DFT results

| formula | space group | system | method | remark | result | measured |
|---|---|---|---|---|---|---|
| chalcopyrite zinc germanium diarsenide | - | biaxially strained by +1.5% in the (001) plane | PBEsol | - | energy relative to the unstrained cell 3.072 meV/atom; mean in-plane stress, positive in tension 1.487 GPa | - |
| Cd5HgTe6 | P3m1 | - | Stillinger-Weber (force field) | - | elastic constant C44 17.18 GPa; Poisson's ratio (Hill average) 0.306; longitudinal speed of sound in a polycrystal 3.299 km/s; transverse speed of sound in a polycrystal 1.743 km/s; elastic Debye temperature 179.2 K | - |
| ideal beta-cristobalite germanium oxide | Fd-3m | at a pressure of 1.5 GPa | MACE-MPA-0 (machine-learned potential) | - | volume 21 Å³ per atom | GeO2 (P42/mnm) at ambient pressure: volume = 9.26 Å³/atom (diffraction) |
| Sr-Pd-In compound Sr2Pd2In | C2/c | uniaxial strain ∥ [001]: +1.6% | PBEsol | - | volume 25 Å³ per atom | unstrained Sr2Pd2In (C2/c): volume = 25.54 Å³/atom (diffraction) |
| lanthanum yttrium aluminum oxide (La2YAlO6) | P-6m2 | - | PBE | - | theoretical smallest direct gap 3.678 eV | - |
| stannite-type copper magnesium tin selenide | - | - | PBEsol | - | formation energy -0.5 eV per atom | - |
| In2S2Se | P-3m1 | - | SevenNet-l3i5 (machine-learned potential) | doubtful: it includes the strain energy of another functional's geometry | formation energy -0.3 eV per atom | - |
| Mg2AsI | R3m | - | vdW-DF | - | electron effective mass 0.17 electron masses | - |
| Ag2CdIn | Pmm2 | - | SevenNet-l3i5 (machine-learned potential) | - | shear modulus (Hill average) 6.99 GPa; Young's modulus (Hill average) 20.20 GPa; Poisson's ratio (Hill average) 0.444; longitudinal speed of sound in a polycrystal 2.766 km/s; transverse speed of sound in a polycrystal 0.877 km/s; elastic Debye temperature 109.1 K | - |
| La-Ni-Cd compound La4NiCd | F-43m | - | PBE | - | magnetic moment 0.0 μB per atom | - |
| α-lithium metaaluminate | - | (0001) plane strained biaxially by +2%, remaining dimensions unchanged | PBE | - | theoretical band gap 5.6 eV | - |
| indium(II) sulfide (InS) | Fm-3m | lattice fixed to that of InSe | PBE+D3(BJ) | without LO-TO splitting | highest zone-center phonon 66 cm⁻¹ | unstrained InS (Pnnm): highest zone-centre phonon = 317.6 cm⁻¹ (single crystal, 300 K, Raman scattering) |
| Ge2Si | Imma | under +1.5% shear between [001] and [100] | r²SCAN | - | hole mass (harmonic mean over directions) 0.131 m_e; energy relative to the unstrained cell 1.096 meV/atom; shear stress 1.094 GPa | - |
| Ba2ZrTiO6 | P4/mmm | at 4 GPa | rigid-ion Morse (force field) | - | volume 13 Å³ per atom | - |
| Al3P2N | - | two-dimensional crystal | PBE | - | mean in-plane Young's modulus of the sheet 71.13 N/m | - |
| Cu-In-Sn compound Cu4In7Sn | P-43m | - | LDA | - | volume 20 Å³ per atom | - |
| SnHfSi2O8 | Imm2 | biaxially strained by +0.8% in the (001) plane | PBEsol | - | hole mass (harmonic mean over directions) 1.619 m_e; energy relative to the unstrained cell 1.206 meV/atom; mean in-plane stress, positive in tension 2.764 GPa | - |
| ScB3N4 | Imm2 | - | LDA | doubtful: it includes the strain energy of another functional's geometry | formation energy -0.9 eV per atom | - |
| Cr2F3Cl3 | - | two-dimensional crystal | HSE03 | - | theoretical band gap 3.8 eV | - |
| Al4Se3S | P3m1 | - | PBEsol+D3 | - | formation energy -0.7 eV per atom | - |
| hexagonal cadmium(II) telluride | P6_3mc | - | HSE06 | - | theoretical band gap 1.5 eV | CdTe (wurtzite, P63mc): band gap = 1.53 eV (nanostructure, micro-photoluminescence) |
| Ti-Ta compound TiTa | Cmmm | - | r2SCAN+D3(BJ) | - | density of states at the Fermi level 1.672 states/eV per atom; mean Fermi velocity 3.667 10⁵ m/s | - |
| hafnium niobium titanium oxide (HfNbTi2O8) | Cmm2 | - | PBEsol | - | lattice constant a 6.623 Å; lattice constant b 6.696 Å; lattice constant c 6.083 Å; density 6.096 g/cm³; mean distance to the nearest neighbour 1.977 Å; shortest distance from Hf to its first shell of neighbours 2.059 Å | - |
| indium aluminum antimonide (In2AlSb3) | P-3m1 | - | PET-MAD-S 1.6 (machine-learned potential) | - | formation energy 0.0 eV per atom | - |
| Bi-Pd compound Bi2Pd | I4/mmm | - | PBE+D3(BJ) | - | lattice constant a 3.368 Å; lattice constant c 12.70 Å; density 12.08 g/cm³; mean distance to the nearest neighbour 2.970 Å | a = 3.369, c = 12.98 Å (tetragonal beta phase, single crystal, X-ray diffraction), density = 11.87 g/cm³ (β, X-ray density) |
| WGeSi | Cm | biaxially strained by -1% in the (001) plane | PBE | - | longest distance from W to its first shell of neighbours 2.787 Å; strain normal to the (001) plane 0.428 % | - |
| scandium bismuth iron oxide (ScBi2FeO6) | R3 | uniaxial strain ∥ [0001]: -0.75% | PBEsol | not the ground state | volume 13 Å³ per atom | - |
| FeCo4Ni | P3m1 | - | SevenNet-0 (machine-learned potential) | - | elastic constant C44 55.07 GPa; Poisson's ratio (Hill average) 0.296; longitudinal speed of sound in a polycrystal 4.885 km/s; transverse speed of sound in a polycrystal 2.628 km/s; elastic Debye temperature 394.2 K | - |
| matlockite-type BaFI | P4/nmm | +1.6% uniaxial strain along [100], other dimensions held | PBEsol+D3(BJ) | doubtful | hole mass (harmonic mean over directions) 0.903 m_e | - |
| M'-lutetium orthotantalate | - | - | SCAN | - | theoretical band gap 4.5 eV | - |
| Bi2OTe2 | P4/nmm | on the lattice of Bi2OSe2 | HSE06@PBE | - | theoretical smallest direct gap 0.608 eV | - |
| In2Ga2As3Sb | Pm | - | PBE | - | formation energy -0.2 eV per atom | - |